Computed values

compound & symmetry & system & measured & method & remark & result \\
\hline
InBr & Cmcm & on the lattice of InI & unstrained InBr (Cmcm): smallest direct gap 2.33 eV (2 K, polarised reflection) & r2SCAN & - & computed lowest direct bandgap 2.156 eV \\
Hf5Co3 & P4/mmm & - & - & SevenNet-0 (machine-learned potential) & - & elastic stiffness c44 20.15 GPa; polycrystalline Poisson's ratio ν (Hill average) 0.425; longitudinal wave velocity of the polycrystalline aggregate 3.577 km s⁻¹; aggregate shear-wave velocity V$_S$ 1.295 km s⁻¹; Θ$_D$ (elastic) 168.9 K \\
Ga2AlAs3 & P3m1 & - & - & PBEsol & doubtful: two programs disagree under PBEsol & lattice thermal conductivity parallel to c (300 K) 26.74 W/mK \\
CGe$_3$Si$_2$ & I$\bar{4}$m2 & under 2.5 GPa pressure & - & PBEsol & - & DOS near E$_F$ (about ±0.2 eV) 0.055 states/eV per atom \\